First-principles data

formula; symmetry; system; measured; functional; remark; total magnetic moment per atom [μ_B/atom]
tetragonal FePt4; I4/m; -; -; LDA; -; 0.73
tetragonal HfCoPt2; P4/mmm; -; -; WC; -; 0.21
tetragonal WCu2Ni; P4/mmm; on the lattice of WRu2Ni; -; HSE06; -; 0.82
orthorhombic ordered MnSb0.2As0.8; Immm; -; -; SCAN; -; 2.00
orthorhombic Mg5TiAl2; C222; -; -; PBEsol+SOC; -; 0.13
FeGa2Se4; I-42m; -; -; HSE06; -; 0.00
orthorhombic Cr2Ru3Ir3; Fmmm; -; -; LDA; -; 0.15
trigonal TiVSeTe3; P3m1; -; -; r²SCAN; -; 0.17
cubic AuNiIn; F-43m; on the lattice of AuAgIn; -; PBEsol; -; 0.00
orthorhombic MnLi5; Cmmm; on the lattice of MnPt5; -; MS-B86bl; -; 0.67
rhombohedral NiZrO3; R-3; -; -; PBEsol+SOC; -; 0.40
tetragonal Mn2AlSi; P4/mmm; -; -; optPBE-vdW; -; 0.63
tetragonal Ti3RuAg4; P4/mmm; on the lattice of Ti3RuPd4; -; OFR2; -; 0.07
CoPt4; I4/m; -; -; OFR2; -; 0.54
tetragonal NiZn3; I4/mmm; on the lattice of NiAu3; -; PBEsol; -; 0.00
Cd2MnS3; P63mc; -; -; LDA; not the ground state; 0.83
trigonal V3Ge2Sn; P3m1; -; -; r²SCAN; doubtful; 0.30
CrCl3; R-3c; -; CrCl3 (rhombohedral low-temperature phase, R-3): saturation moment per atom = 0.75 μB (in a saturating field, 2 K, magnetization); HSE06; -; 0.00
cubic triiron silicide; Fm-3m; -2.4% uniaxial strain along [001]; unstrained Fe3Si (Fm-3m): saturation moment per atom = 1.2 μB (saturation magnetization); PBEsol; -; 1.17
hexagonal NdHI2; P6_3/mmc; on the lattice of LaHI2; -; HSE12s; -; 0.75
orthorhombic CoPt2; Immm; -; -; r2SCAN+rVV10; -; 0.92
V4SiTe8; F-43m; -; -; r²SCAN; -; 0.59
CuSiO3; Pmma; +3% uniaxial strain along [010], other dimensions held; -; rev-vdW-DF2+U; not the ground state; 0.20
tetragonal CoPt8; I4/mmm; -; -; PBEsol; -; 0.44
tetragonal Sr2Cr3As2O2; I-4m2; at 4 GPa; -; mBEEF; -; 0.34
tetragonal Cd2CuZnO4; P-42m; -; -; HSE06; -; 0.12
cubic Pd7Ni; Fm-3m; -; -; r2SCAN+rVV10; -; 0.49
CeAu2Cd; Fm-3m; -; -; r2SCAN+SOC; -; 0.26
cubic Ni3Sn; Pm-3m; on the lattice of Ni3Ga; -; r²SCAN; -; 0.00
MnPd2In; Fm-3m; -0.75% biaxial strain in the (001) plane; -; r²SCAN; -; 1.11
rhombohedral Cd2Fe3Si; R-3m; -; -; PBEsol; -; 0.97
tetragonal CoRu3Ni4; P4/mmm; -; -; TASK; -; 0.79